First-principles data

With LDA, we obtain for orthorhombic PdAg3 (space group Cmmm) a volumetric mass density of 11.54 g/cm3, a mean distance to the closest neighbouring atom of 2.788 Å, a unit cell dimension a of 5.609 Å, a unit-cell edge length b of 7.806 Å, a unit-cell edge length c of 2.827 Å and an avg. NN distance at the Pd site (12 neighbors) of 2.797 Å.
Calculations on orthorhombic InB7N8 (space group Cmm2) with PBE+D3(BJ) yield a volumetric mass density of 3.184 g/cm3, a mean distance to the closest neighbouring atom of 1.492 Å, a unit cell dimension a of 5.315 Å, a unit-cell edge length b of 12.98 Å, a unit-cell edge length c of 4.573 Å and an avg. NN distance at the In site (3 neighbors) of 1.869 Å.
With PBEsol, we obtain for CuAu-ordered GaAlAs2 a volumetric mass density of 4.483 g/cm3, a mean distance to the closest neighbouring atom of 2.457 Å, a unit cell dimension a of 4.015 Å, a unit-cell edge length c of 5.666 Å and an avg. NN distance at the As site (4 neighbors) of 2.457 Å.
Calculations on B2 TiCo (space group Pm-3m) with PBE yield a volumetric mass density of 6.697 g/cm3, a mean distance to the closest neighbouring atom of 2.581 Å, a unit cell dimension a of 2.981 Å and an avg. NN distance at the Ti site (8 neighbors) of 2.581 Å. As measured, it has a = 2.986 Å (powder, X-ray diffraction).
With PBEsol, we obtain for triclinic Li4SnO4 (space group P-1) a volumetric mass density of 3.742 g/cm3, a mean distance to the closest neighbouring atom of 1.949 Å, a unit cell dimension a of 5.168 Å, a unit-cell edge length b of 5.303 Å, a unit-cell edge length c of 7.856 Å and an avg. NN distance at the Sn site (4 neighbors) of 2.012 Å.
With rev-vdW-DF2, we obtain for trigonal SnV2CGe2 (space group P3m1) a volumetric mass density of 6.116 g/cm3, a mean distance to the closest neighbouring atom of 2.260 Å, a unit cell dimension a of 3.031 Å, a unit-cell edge length c of 12.90 Å and a d_avg (V site to first-shell neighbours) of 2.292 Å.
Calculations on AuAlO2 (space group P3m1) with r²SCAN yield a volumetric mass density of 8.182 g/cm3, a mean distance to the closest neighbouring atom of 1.885 Å and a unit cell dimension a of 2.986 Å.
Calculations on rhombohedral Co3In2P2 (space group R-3m) with PBEsol yield a volumetric mass density of 7.426 g/cm3, a mean distance to the closest neighbouring atom of 2.300 Å, a unit cell dimension a of 5.194 Å, a unit-cell edge length c of 13.45 Å and an avg. NN distance at the P site (3 neighbors) of 2.162 Å.
With PBE, we obtain for hexagonal Fe2Cu2InAl (space group P-6m2) a volumetric mass density of 7.507 g/cm3, a mean distance to the closest neighbouring atom of 2.451 Å, a unit cell dimension a of 4.286 Å, a unit-cell edge length c of 5.293 Å and an avg. NN distance at the Fe site (14 neighbors) of 2.785 Å.
With PBEsol, we obtain for orthorhombic W2Re (space group Fmmm) a volumetric mass density of 19.96 g/cm3, a mean distance to the closest neighbouring atom of 2.700 Å, a unit cell dimension a of 3.130 Å, a unit-cell edge length b of 4.435 Å, a unit-cell edge length c of 13.27 Å and an avg. NN distance at the Re site (8 neighbors) of 2.707 Å.
Calculations on Y2Sc5AlN8 (space group C222) with r²SCAN yield a volumetric mass density of 4.686 g/cm3, a mean distance to the closest neighbouring atom of 2.235 Å, a unit cell dimension a of 6.492 Å, a unit-cell edge length b of 9.101 Å, a unit-cell edge length c of 6.496 Å and an avg. NN distance at the Al site (6 neighbors) of 2.235 Å.
With PBEsol, we obtain for cubic CTiO4 (space group F-43m) a volumetric mass density of 2.103 g/cm3, a mean distance to the closest neighbouring atom of 1.445 Å, a unit cell dimension a of 7.314 Å and an avg. NN distance at the C site (4 neighbors) of 1.377 Å.
With PBEsol, we obtain for cubic TiNbCo4 (space group F-43m) (ε_biax = +3% in the (110) plane) a volumetric mass density of 8.415 g/cm3, a mean distance to the closest neighbouring atom of 2.445 Å, a distance from cobalt to the closest atom in its first coordination shell of 2.268 Å, a distance from cobalt to the furthest atom in its first coordination sphere of 2.416 Å and an out-of-plane strain ε⊥ for the (110) orientation of -2.096 %.
With r²SCAN+rVV10, we obtain for Pt2Mo2SeTe7 (space group Pm) a volumetric mass density of 8.339 g/cm3, a mean distance to the closest neighbouring atom of 2.661 Å, a unit cell dimension a of 6.571 Å, a unit-cell edge length b of 3.742 Å, a unit-cell edge length c of 12.75 Å and a conventional-cell β of 99.12 °.
Calculations on orthorhombic LaTaO4 (space group Pmn21) with PBEsol yield a volumetric mass density of 4.423 g/cm3, a mean distance to the closest neighbouring atom of 1.961 Å, a unit cell dimension a of 4.022 Å, a unit-cell edge length b of 6.785 Å, a unit-cell edge length c of 10.56 Å and an avg. NN distance at the La site (5 neighbors) of 2.329 Å.
With PBE, we obtain for CdZn2PSb (space group P4mm) a volumetric mass density of 5.578 g/cm3, a mean distance to the closest neighbouring atom of 2.659 Å, a unit cell dimension a of 4.032 Å, a unit-cell edge length c of 7.250 Å and an avg. NN distance at the Cd site (5 neighbors) of 2.987 Å.
With PBE, we obtain for FePtNi2 (space group C2/m) a volumetric mass density of 12.16 g/cm3, a mean distance to the closest neighbouring atom of 2.558 Å, a unit cell dimension a of 8.556 Å, a unit-cell edge length b of 2.653 Å, a unit-cell edge length c of 4.516 Å and a conventional-cell β of 101.1 °.
With PBE, we obtain for rhombohedral RuNiGe4 (space group R-3m) a volumetric mass density of 7.516 g/cm3, a mean distance to the closest neighbouring atom of 2.503 Å, a unit cell dimension a of 4.112 Å, a unit-cell edge length c of 20.38 Å and an avg. NN distance at the Ge site (10 neighbors) of 2.763 Å.
With r²SCAN, we obtain for BaCaSn2O6 (space group P4/mmm) a volumetric mass density of 6.251 g/cm3, a mean distance to the closest neighbouring atom of 2.194 Å, a unit cell dimension a of 4.080 Å, a unit-cell edge length c of 8.153 Å and an avg. NN distance at the Ca site (12 neighbors) of 2.843 Å.
With PBEsol, we obtain for B2 RuTa (space group Pm-3m) a volumetric mass density of 15.12 g/cm3, a mean distance to the closest neighbouring atom of 2.720 Å, a unit cell dimension a of 3.141 Å and an avg. NN distance at the Ta site (8 neighbors) of 2.720 Å. When it is measured, a = 3.187 Å (diffraction). When RuTa (L1_0, P4/mmm) is measured, the density is 14.83 g/cm³.
With LDA, we obtain for orthorhombic TiSi2O6 (space group C222) a volumetric mass density of 2.423 g/cm3, a mean distance to the closest neighbouring atom of 1.624 Å, a unit cell dimension a of 5.094 Å, a unit-cell edge length b of 9.328 Å, a unit-cell edge length c of 5.769 Å and an avg. NN distance at the Ti site (4 neighbors) of 1.785 Å.
With PBEsol, we obtain for Pb2SnTiO6 (space group Fm-3m) a volumetric mass density of 8.810 g/cm3, a mean distance to the closest neighbouring atom of 2.134 Å, a unit cell dimension a of 7.992 Å and an avg. NN distance at the Sn site (6 neighbors) of 2.047 Å.
Calculations on AgCu2In (space group P3m1) with PBE yield a volumetric mass density of 9.054 g/cm3, a mean distance to the closest neighbouring atom of 2.666 Å, a unit cell dimension a of 4.475 Å, a unit-cell edge length c of 11.10 Å and an avg. NN distance at the In site (14 neighbors) of 2.945 Å.
Calculations on cubic V4Ni4SnSi3 (space group P-43m) with PBE yield a volumetric mass density of 6.108 g/cm3, a mean distance to the closest neighbouring atom of 2.375 Å, a unit cell dimension a of 5.587 Å and an avg. NN distance at the Ni site (8 neighbors) of 2.422 Å.
Calculations on cristobalite-type AlPO4 (space group I-4) with PBE yield a volumetric mass density of 2.093 g/cm3, a mean distance to the closest neighbouring atom of 1.573 Å, a unit cell dimension a of 5.094 Å, a unit-cell edge length c of 7.457 Å and an avg. NN distance at the Al site (4 neighbors) of 1.751 Å. Experimentally, AlPO4 (phase not stated) has a density of 2566 kg/m³ (298 K).
With PBE, we obtain for full-Heusler MnCo2Si a volumetric mass density of 7.492 g/cm3, a mean distance to the closest neighbouring atom of 2.436 Å, a unit cell dimension a of 5.626 Å and an avg. NN distance at the Si site (8 neighbors) of 2.436 Å. Experiment gives it a = 5.65 Å (L2_1 Heusler).
With PBEsol, we obtain for orthorhombic Sr2BiNbO6 (space group Pmm2) a volumetric mass density of 5.718 g/cm3, a mean distance to the closest neighbouring atom of 2.084 Å, a unit cell dimension a of 3.977 Å, a unit-cell edge length b of 7.820 Å, a unit-cell edge length c of 5.352 Å and an avg. NN distance at the Sr site (8 neighbors) of 2.758 Å.
With rev-vdW-DF2, we obtain for Pb3NbPO8 (space group R3m) a volumetric mass density of 7.455 g/cm3, a mean distance to the closest neighbouring atom of 1.868 Å, a unit cell dimension a of 5.754 Å, a unit-cell edge length c of 20.35 Å and an avg. NN distance at the Nb site (4 neighbors) of 1.843 Å.
With PBEsol, we obtain for trigonal Cd2HgZnS4 (space group P3m1) (P3m1-ordered, unlike-pair fraction 30%) a volumetric mass density of 5.457 g/cm3, a mean distance to the closest neighbouring atom of 2.451 Å, a unit cell dimension a of 4.042 Å and a unit-cell edge length c of 26.62 Å.
With PBEsol, we obtain for tetragonal Ba2AlNbO6 (space group P4/mmm) a volumetric mass density of 6.380 g/cm3, a mean distance to the closest neighbouring atom of 2.130 Å, a unit cell dimension a of 4.001 Å, a unit-cell edge length c of 7.975 Å and an avg. NN distance at the Ba site (12 neighbors) of 2.831 Å.
Calculations on monoclinic Pd2HgFeO4 (space group C2/m) with LDA yield a volumetric mass density of 8.901 g/cm3, a mean distance to the closest neighbouring atom of 1.936 Å, a unit cell dimension a of 11.93 Å, a unit-cell edge length b of 2.773 Å, a unit-cell edge length c of 6.034 Å and a conventional-cell β of 94.37 °.
Calculations on In2SbAs (space group P-4m2) with PBE (remark: doubtful) yield a volumetric mass density of 5.362 g/cm3.